{"compound": "Cd2ZnS2Se", "space_group": "Imm2, no. 44", "system": "-2.4% biaxial strain in the (010) plane, other dimensions held", "method": "HSE06@PBE", "computed direct band gap [eV]": 1.840}
{"compound": "ZrTiO4 (zirconium titanate)", "space_group": "P2/c, no. 13", "system": "+2.4% biaxial strain in the (001) plane", "method": "HSE06", "computed direct band gap [eV]": 4.111, "experimental value": "unstrained ZrTiO4 (alloy, Pbcn): band gap 3.65 eV (diffuse reflectance at room temperature)"}
{"compound": "NaNbSeS", "space_group": "P-6m2, no. 187", "system": "-2.25% uniaxial strain along [0001], other dimensions held", "method": "LDA", "computed direct band gap [eV]": 0.878}
{"compound": "w-boron nitride", "space_group": "P6_3mc, no. 186", "method": "PBE+D3(BJ)", "computed direct band gap [eV]": 8.300, "experimental value": "BN (hexagonal (h-BN), P63/mmc): smallest direct gap 6.45 eV (film, doped, 300 K, photocurrent excitation spectroscopy)"}
{"compound": "indium aluminum nitride In2AlN3", "space_group": "P-3m1, no. 164", "system": "at 2 GPa", "method": "HSE06@PBE", "computed direct band gap [eV]": 2.019}
{"compound": "cadmium zinc oxide CdZn3O4", "space_group": "Cm, no. 8", "method": "HSE06@PBE", "computed direct band gap [eV]": 1.926, "experimental value": "CdZn3O4 (alloy, P63mc): band gap 2.46 eV (film, near-band-edge luminescence)"}
{"compound": "Bi2Te3 (dibismuth tritelluride)", "space_group": "R-3m, no. 166", "system": "+1.5% biaxial strain in the (0001) plane, other dimensions held", "method": "HSE06@PBE", "computed direct band gap [eV]": 0.492, "experimental value": "unstrained Bi2Te3 (R-3m): smallest direct gap 0.18 eV"}
{"compound": "24R-SiC", "space_group": "R3m", "system": "+2.4% biaxial strain in the (10-10) plane, other dimensions held", "method": "GFN1-xTB (tight binding)", "computed direct band gap [eV]": 2.803, "experimental value": "unstrained SiC (cubic, F-43m): smallest direct gap 6.0 eV (300 K)"}
{"compound": "lanthanum yttrium chromium oxide LaYCr2O6", "space_group": "R3, no. 146", "method": "HSE03", "computed direct band gap [eV]": 4.163, "largest atomic spin magnetic moment [μ_B]": 2.807}
{"compound": "scandium indium aluminum nitride Sc3InAlN5", "space_group": "I4mm, no. 107", "system": "+3% biaxial strain in the (110) plane", "method": "LAK", "computed direct band gap [eV]": 0.977}
{"compound": "KS3Cl", "space_group": "R3m, no. 160", "method": "PBE+D3(BJ)", "computed direct band gap [eV]": 1.495}
{"compound": "LiCa3MgB3N6", "space_group": "R-3m", "method": "r2SCAN+D3(BJ)-ATM", "computed direct band gap [eV]": 3.215}
{"compound": "Ruddlesden-Popper Ba2SnO4", "space_group": "I4/mmm", "method": "PBE", "computed direct band gap [eV]": 2.863}
{"compound": "Pb2AsTaO6", "space_group": "Amm2", "system": "on the lattice of Pb2SbTaO6", "method": "LAK", "computed direct band gap [eV]": 2.108}
{"compound": "SiBr4 (silicon(IV) bromide)", "space_group": "P2_1/c, no. 14", "system": "+1.5% biaxial strain in the (100) plane", "method": "r2SCAN+D4", "computed direct band gap [eV]": 4.735}
{"compound": "YBiSbO4Br", "space_group": "I4/mmm", "system": "-0.75% biaxial strain in the (001) plane", "method": "PBEsol", "computed direct band gap [eV]": 1.607}
{"compound": "calcium aluminum zirconium oxide CaAl2ZrO6", "space_group": "P4/mmm, no. 123", "method": "GW (G0W0@PBE)", "computed direct band gap [eV]": 4.008}
{"compound": "cadmium zinc telluride CdZnTe2", "space_group": "P-4m2, no. 115", "system": "-1.2% biaxial strain in the (110) plane", "method": "PBE0@PBE", "computed direct band gap [eV]": 2.398}
{"compound": "SnSiO4", "space_group": "Cmmm, no. 65", "system": "at 6 GPa", "method": "HSE06@PBE", "computed direct band gap [eV]": 4.428}
{"compound": "magnesium zinc sulfide MgZnS2", "space_group": "P-4m2, no. 115", "method": "PBEsol", "computed direct band gap [eV]": 2.550}
{"compound": "Li2TaAsO6", "space_group": "P4/m, no. 83", "method": "MS2", "computed direct band gap [eV]": 2.101}
{"compound": "GaS (gallium monosulfide)", "space_group": "R3m, no. 160", "system": "+1.2% uniaxial strain along [0001]", "method": "PBE0@PBE", "computed direct band gap [eV]": 3.258, "experimental value": "unstrained GaS (hexagonal, P63/mmc): smallest direct gap 3.05 eV"}
{"compound": "LaYAl2O6", "space_group": "I-42m", "system": "+2.4% uniaxial strain along [110]", "method": "LDA", "computed direct band gap [eV]": 3.550}
{"compound": "NaLaTi2O6 (sodium lanthanum titanate)", "space_group": "I-42m, no. 121", "system": "+1.2% biaxial strain in the (100) plane", "method": "PBE", "computed direct band gap [eV]": 2.029}